Within G0W0 and the Bethe-Salpeter equation, for the lowest exciton, which may be dark or indirect, epsilon-tellurium tetraiodide (structure relaxed with r2SCAN+rVV10) is found to have a calculated Eg (optical) of 2.37 eV.

Within r²SCAN with spin-orbit coupling, by independent particles and with the shift to HSE06's gap, where absorption reaches 1 per μm, rutile tin dioxide (space group P42/mnm, tetragonal) (geometry: r2SCAN) is found to have a calculated Eg (optical) of 3.62 eV. In the lab, it shows a band gap of 3.6 eV (300 K, optical).

CsCl-type CsI (space group Pm-3m) (on the r2SCAN+rVV10 structure) was studied in r²SCAN+rVV10 with independent particles and G0W0's gap, where absorption reaches 1 per μm (remark: by direct transitions alone, 0.08 eV above the indirect gap), where its calculated Eg (optical) equals 6.42 eV. Experiment gives it a band gap of 6.2 eV.

tetragonal yttrium phosphate (geometry: r2SCAN) was studied in r²SCAN with independent particles and HSE06's gap, where absorption reaches 1 per μm (remark: by direct transitions alone, 0.21 eV above the indirect gap), where its calculated Eg (optical) equals 8.03 eV. Measurements on it find an optical gap of 8.55 eV (powder, 7 K, exciton peak in VUV luminescence excitation spectrum).

Within r²SCAN with independent particles and HSE06's gap, where absorption reaches 1 per μm, pyrite-type ruthenium disulfide (geometry: r2SCAN) (remark: by direct transitions alone, 1.10 eV above the indirect gap) is found to have a calculated Eg (optical) of 2.83 eV. Experiment gives RuS2 (Pa-3) a band gap of 1.3 eV (indirect).

CsGdHgSe3 (space group Cmcm, orthorhombic) (structure relaxed with r2SCAN+rVV10) was studied in r²SCAN+rVV10 with independent particles and HSE06's gap, where absorption reaches 1 per μm, where its calculated Eg (optical) equals 2.45 eV. In experiments on it, the band gap is 2.53 eV (orthorhombic, single crystal, (001) face).

iridium disulfide (IrS2) (space group Pnma, orthorhombic) (geometry: r2SCAN) was studied in r²SCAN with independent particles and HSE06's gap, where absorption reaches 1 per μm (remark: by direct transitions alone, 0.22 eV above the indirect gap), where its calculated Eg (optical) equals 1.35 eV. Experimentally, it has an optical gap of 0.9 eV (298 K).

Within G0W0 and the Bethe-Salpeter equation, for the lowest exciton, which may be dark or indirect, Cs2MgGe3Se8 (space group P212121, orthorhombic) (structure relaxed with r2SCAN+rVV10) is found to have a calculated Eg (optical) of 2.71 eV. When Cs2MgGe3Se8 (P212121) is measured, the band gap is 2.04 eV (orthorhombic).

cesium silver bismuth chloride double perovskite (space group Fm-3m, cubic) (structure relaxed with r2SCAN+rVV10) was studied in r²SCAN+rVV10 with independent particles and HSE06's gap, where absorption reaches 1 per μm (remark: by direct transitions alone, 1.08 eV above the indirect gap), where its calculated Eg (optical) equals 3.83 eV. In experiments on it, the band gap is 2.77 eV (cubic double perovskite, powder, optical absorption).

rock-salt BaSe (space group Fm-3m) (on the r2SCAN+rVV10 structure) was studied in r²SCAN+rVV10 with independent particles and HSE06's gap, where absorption reaches 1 per μm (remark: by direct transitions alone, 0.23 eV above the indirect gap), where its calculated Eg (optical) equals 3.04 eV. In experiments on BaSe (Fm-3m), the band gap is 3.58 eV.

Within r²SCAN with independent particles and HSE06's gap, where absorption reaches 1 per μm, Dy4GaSbS9 (space group Aea2, orthorhombic) (geometry: r2SCAN) (remark: 4f levels left out) is found to have a calculated Eg (optical) of 3.20 eV. In the lab, it shows a band gap of 2.58 eV (orthorhombic).

Rb2AgVS4 (space group Fddd, orthorhombic) (structure relaxed with r2SCAN+rVV10) was studied in G0W0 and the Bethe-Salpeter equation, for the lowest exciton, which may be dark or indirect (remark: estimated for the indirect exciton, with the direct one at 1.78 eV), where its calculated Eg (optical) equals 1.69 eV.

Within G0W0 and the Wannier-Mott model, for the lowest exciton, which may be dark or indirect, spinel germanium nitride (geometry: r2SCAN) (remark: with the binding by the Wannier–Mott model) is found to have a calculated Eg (optical) of 3.50 eV.

Ba4Ge3S9Cl2 (space group P63, hexagonal) (structure relaxed with r2SCAN+rVV10) was studied in r²SCAN+rVV10 with independent particles and HSE06's gap, where absorption reaches 1 per μm, where its calculated Eg (optical) equals 3.86 eV. As measured, it has a band gap of 2.91 eV (hexagonal).

InPS4 (space group I-4, tetragonal) (geometry: r2SCAN) was studied in G0W0 and the Bethe-Salpeter equation, for the lowest exciton, which may be dark or indirect (remark: estimated for the indirect exciton, with the direct one at 3.78 eV), where its calculated Eg (optical) equals 3.61 eV. In experiments on it, the band gap is 3.44 eV.

Within G0W0 and the Bethe-Salpeter equation, for the lowest exciton, which may be dark or indirect, In4(P2S6)3 (space group P21/c) (on the r2SCAN+rVV10 structure) (remark: estimated for the indirect exciton, with the direct one at 2.76 eV) is found to have a calculated Eg (optical) of 2.69 eV.

ilmenite-type cobalt titanate (at the r2SCAN+U geometry) was studied in r²SCAN+U with independent particles and HSE06's gap, where absorption reaches 1 per μm, where its calculated Eg (optical) equals 3.74 eV. In the lab, it shows a band gap of 2.88 eV (powder, diffuse reflectance).

Within r²SCAN with independent particles and HSE06's gap, where absorption reaches 1 per μm, NaInSe2 (space group R-3m, rhombohedral) (geometry: r2SCAN) (remark: by direct transitions alone, 0.55 eV above the indirect gap) is found to have a calculated Eg (optical) of 2.39 eV.

Hg3Se2Br2 (space group C2/m, monoclinic) (structure relaxed with r2SCAN+rVV10) was studied in r²SCAN+rVV10 with independent particles and HSE06's gap, where absorption reaches 1 per μm (remark: by direct transitions alone, 0.48 eV above the indirect gap), where its calculated Eg (optical) equals 2.80 eV. In the lab, it shows a band gap of 2.22 eV (direct).